compound; symmetry; case; method; atomic volume [Å3/atom]; expt.
half-Heusler NbCoSn; -; (001) plane strained biaxially by +1.5%; PET-OMat-S+D3(BJ) (machine-learned potential); 17.6; unstrained NbCoSn (F-43m): volume = 17.53 Å³/atom (diffraction)
cubic TiO2; #225; -; PBEsol; 9.1; TiO2 (P42/mnm): volume = 10.39 Å³/atom (diffraction)